Computed values

## wurtzite MnTe
GGA-PBEsol results
remark: not the ground state
mean atomic volume: 30.9 Å3/atom
experiment: MnTe (P63/mmc): volume = 24.89 Å³/atom (diffraction)

## rhombohedral intermetallic MgScPd$_4$Sn$_2$ (space group #166)
r2SCAN meta-GGA results
mean atomic volume: 17.1 Å3/atom

## SrNiGa3 (space group I4mm)
PET-OMat-S (machine-learned potential) results
mean atomic volume: 19.7 Å3/atom

## monoclinic ordered Ga$_{0.25}$In$_{0.75}$Sb$_{0.75}$As$_{0.25}$ (space group #6)
r2SCAN meta-GGA results
mean atomic volume: 31.9 Å3/atom

## tetragonal ordered Mo$_{0.5}$W$_{0.5}$Fe$_2$Pt$_3$ (space group #139)
GGA-PBEsol results
mean atomic volume: 14.0 Å3/atom

## tetragonal CsBrF (space group #139)
r2SCAN meta-GGA results
mean atomic volume: 30.9 Å3/atom

## orthorhombic FeCuSb$_2$Te$_2$ (space group #26)
SOGGA results
remark: not the ground state
mean atomic volume: 27.2 Å3/atom

## orthorhombic intermetallic RuPt$_5$ (space group #38)
SevenNet-0 (machine-learned potential) results
mean atomic volume: 15.4 Å3/atom